Computed values

Within DFT (PBE), Nb2TiHf3N6 (C2/m) (+1.5% [001] uniaxial strain) is found to have a V/N of 11.2 Å3/atom.
In4N3Cl3 (Cm) ((001) plane strained biaxially by -1%) was studied in DFT (PBEsol), where its lattice parameter a equals 14.24 angstrom, its b-axis lattice constant equals 3.744 angstrom, its c-axis lattice parameter equals 7.921 angstrom, its volumetric mass density equals 4.931 g/cm^3, its average distance from each atom to its closest neighbor equals 2.208 angstrom and its d_min(Cl–first shell) equals 2.411 angstrom.
Within BKS (force field), orthorhombic tridymite (SiO2) (C222_1) is found to have a V/N of 14.8 Å3/atom. Experiment gives it a volume of 15.08 Å³/atom (diffraction).
PtZrSi (Pnma) was studied in DFT (PBE), where its V/N equals 16.6 Å3/atom. Experiment gives it a volume of 16.17 Å³/atom (295 K, diffraction).
Within DFT (PBEsol), In4B4As3Sb5 (Pmm2) is found to have a volumetric mass density of 5.934 g/cm^3, an average distance from each atom to its closest neighbor of 2.373 angstrom, a lattice parameter a of 3.918 angstrom, a b-axis lattice constant of 3.960 angstrom, a c-axis lattice parameter of 24.10 angstrom and a ⟨dNN⟩ (B site, 4-fold coordination) of 2.294 angstrom.
Within DFT (PBE), Pt2Mo (Immm) ([001], [010] shear strain component = +3%) is found to have a DOS within ~0.2 eV of EF of 0.596 states/eV per atom and a Fermi velocity averaged over the Fermi surface of 5.421 10⁵ m/s.
GdScO3 (Pnma) (+1.5% uniaxial strain along [100]) was studied in DFT (PBE), where its net magnetic moment μ equals 1.40 μ_B/atom.
Within PBE+D3(BJ), alpha-SnO (P4/nmm) (+2.4% biaxial strain in the (001) plane) is found to have an E_strained − E_unstrained of 9.741 meV per atom and a mean biaxial stress (tension positive) of 3.620 GPa.
NbHfC2 (P4/mmm) was studied in DFT (PBE), where its V/N equals 11.7 Å3/atom.
Within MACE-MPA-0 (machine-learned potential), Pt3CoGe2Si2 (Pm) is found to have a bulk elastic modulus of 173 GPa.
In2Au3Pd2Ge3 (P2/m) was studied in DFT (PBE), where its calculated band gap Eg equals 0.00 eV.
Within DFT (PBE), VHf3CN3 (I4mm) (under biaxial strain of +1% in the (001) plane, other dimensions fixed) (remark: doubtful) is found to have an average distance from each atom to its closest neighbor of 2.192 angstrom, a d_min(V–first shell) of 2.076 angstrom and a longest V–X distance (X = first-shell neighbor) of 2.432 angstrom.
Within LDA (VWN), hexagonal La2O3 ((0001) plane strained biaxially by -1%) is found to have a calculated band gap Eg of 3.76 eV. As measured, unstrained La2O3 (P-3m1) has a band gap of 5.4 eV.
Within DFT (PBE), Pb4SSeTe2 (Pmm2) (-1.6% biaxial strain in the (001) plane) is found to have a lattice parameter a of 4.390 angstrom, a b-axis lattice constant of 6.295 angstrom, a c-axis lattice parameter of 9.092 angstrom, a volumetric mass density of 7.898 g/cm^3, an average distance from each atom to its closest neighbor of 3.064 angstrom and a d_min(S–first shell) of 2.936 angstrom.
Within DFT (PBE), a sheet of BiBr3 is found to have an ionization energy of 7.31 eV.
Ti5HfC3N3 (Cm) ((100) plane strained biaxially by +3.6%) was studied in DFT (PBEsol), where its V/N equals 10.6 Å3/atom.